First-principles data

1. rhombohedral AgLi4NBr2 (R-3m), in the NaLi4NBr2 lattice: PBE0-1/3 calculated minimum direct band gap 2.852 eV
2. orthorhombic SrMgZn2F8 (Cmmm), (001) biaxial strain, ε∥ = +2.4%, ε⊥ = 0: B1WC calculated minimum direct band gap 6.631 eV
3. monoclinic BaHBrCl (Pm): GGA-PBEsol calculated minimum direct band gap 5.064 eV
4. bct Si (I4/mmm), at 6 GPa: r²SCAN calculated minimum direct band gap 0.409 eV; vs measured: Si (Fd-3m) at ambient pressure: smallest direct gap 3.48 eV
5. rhombohedral Li5HF4 (R-3m), (0001) in-plane biaxial strain of +3%: HSE calculated minimum direct band gap 6.956 eV
6. monoclinic CsKH2S2 (Pm), (100) biaxial strain, ε∥ = +2%, ε⊥ = 0: HISS calculated minimum direct band gap 4.503 eV
7. orthorhombic Sr2K2AsPO8 (Amm2), in the Sr2Ag2AsPO8 lattice: HSE calculated minimum direct band gap 6.173 eV
8. rhombohedral Ca3MoO6 (R-3): GGA-PBEsol calculated minimum direct band gap 2.674 eV
9. orthorhombic hafnium disulphide (HfS2) (Pca21): vdW-DF calculated minimum direct band gap 1.514 eV
10. cubic spinel germanium(IV) nitride, [111] axis strained by +3%, remaining dimensions unchanged: MN15 calculated minimum direct band gap 5.013 eV
11. Rb2ThAu2Se4 (C2/m): HSEsol calculated minimum direct band gap 1.576 eV
12. chalcopyrite ZnGeAs2 (I-42d), +1.2% biaxial strain in the (110) plane: GW (G₀W₀@HSE06) calculated minimum direct band gap 1.190 eV; vs measured: unstrained ZnGeAs2 (I-42d): band gap 1.16 eV (thermal gap, extrapolated to 0 K, conductivity)
13. MgAgAs-type TiPtGe: GLLB-SC calculated minimum direct band gap 2.279 eV
14. MgLaCuP2 (P3m1): r²SCAN calculated minimum direct band gap 1.427 eV
15. trigonal LaAuZnSb2 (P3m1): AM05 (remark: doubtful: the gap is so narrow that the bands may be crossed or inverted) calculated minimum direct band gap 0.118 eV
16. trigonal SrAg2Te2 (P-3m1): DFT-LDA calculated minimum direct band gap 0.802 eV
17. tetragonal CuHg2GaSe4 (I-4): HISS+SOC calculated minimum direct band gap 0.849 eV, harmonic mean of the directional hole effective masses 0.183 m_e
18. orthorhombic Cs2TaNbO6 (Imm2): AM05 calculated minimum direct band gap 4.143 eV
19. tetragonal Mg3Zn2S5 (I-4m2): HSE calculated minimum direct band gap 3.930 eV
20. rhombohedral Zn2HfTiO6 (R3): PBE0+SOC calculated minimum direct band gap 5.778 eV, arithmetic mean of the Voigt and Reuss shear moduli 87.16 GPa, modulus of elasticity (Hill average) 229.0 GPa, C11 346.1 GPa, C12 166.1 GPa, C13 134.7 GPa
21. FrKF2 (R-3m), -1.2% biaxial strain in the (0001) plane: HSE calculated minimum direct band gap 7.103 eV
22. 1T-hafnium diselenide, (0001) biaxial strain, ε∥ = +1.5%, ε⊥ = 0: M08-SO calculated minimum direct band gap 4.475 eV; vs measured: unstrained HfSe2 (1T, P-3m1): smallest direct gap 2.02 eV (reflectivity)
23. monoclinic Pb4SSe2Te (P2/m), (001) in-plane biaxial strain of -1.6%: BEEF-vdW calculated minimum direct band gap 0.359 eV
24. hexagonal KSrSb (P63/mmc): HSE calculated minimum direct band gap 1.054 eV
25. cubic CsRbKSb (F-43m): HSE calculated minimum direct band gap 1.461 eV
26. Cs2MgH4 (I4/mmm), +1.6% uniaxial strain along [100], other dimensions held: DD-RSH-CAM calculated minimum direct band gap 5.410 eV
27. BaZrWO6 (P312): r2SCAN+rVV10 calculated minimum direct band gap 3.814 eV
28. CsBaBr3 (Pnma): r2SCAN+rVV10+SOC calculated minimum direct band gap 4.860 eV
29. Mg2CdZnSe4 (I-42m): HSE calculated minimum direct band gap 2.647 eV, harmonic mean of the directional hole effective masses 0.399 m_e, arithmetic mean of the Voigt and Reuss shear moduli 19.37 GPa, modulus of elasticity (Hill average) 51.71 GPa, C11 68.29 GPa, C12 44.92 GPa
30. orthorhombic InHCl (Immm), in the InHBr lattice: HSE calculated minimum direct band gap 2.681 eV
31. trigonal RbLiZnO2 (P3m1), in the KLiZnO2 lattice: DFT-LDA calculated minimum direct band gap 1.990 eV
32. rhombohedral Sc3Al2N5 (R-3m), (0001) in-plane biaxial strain of +2%: GW (G₀W₀@r2SCAN) calculated minimum direct band gap 2.937 eV